Simulation summary

DFT-r2SCAN gives V3N2 (space group R-3c, no. 167) a volume of 9.7 Å³ per atom.

r2SCANh gives nickel trifluoride (NiF3) (space group R-3, no. 148) a volume of 10.6 Å³ per atom.

r2SCAN+U+rVV10 predicts that MoS2Cl3 (space group P-1) has a volume of 22.7 Å³ per atom.

r2SCAN+rVV10 predicts that UNF2 (space group Cmcm) has a volume of 12.8 Å³ per atom.

vdW-DF3-opt2 gives LaSbSe (space group Pnma, no. 62) a volume of 28.3 Å³ per atom.

As measured, K4ZnAs2 (R-3m) has a volume of 36.67 Å³/atom (293 K, diffraction). DFT-PBE predicts that K4ZnAs2 (space group R-3m, no. 166) has a volume of 37.5 Å³ per atom.

DFT-r2SCAN predicts that SrGeN2 (space group P21/c, no. 14) has a volume of 15.2 Å³ per atom.

DFT-PBE predicts that LaAu2In (space group Cmcm, no. 63) has a volume of 24.2 Å³ per atom.

r2SCAN+U predicts that CsCrSnCl6 (space group F-43m, no. 216) has a volume of 30.4 Å³ per atom.

r2SCAN+rVV10 predicts that NaMn2AlTe4 (space group I-42m, no. 121) has a volume of 32.1 Å³ per atom.

DFT-r2SCAN predicts that Tl2HgZnF6 (space group R-3, no. 148) has a volume of 15.9 Å³ per atom.

DFT-r2SCAN gives Fe2MnGa (space group R-3m, no. 166) a volume of 12.8 Å³ per atom.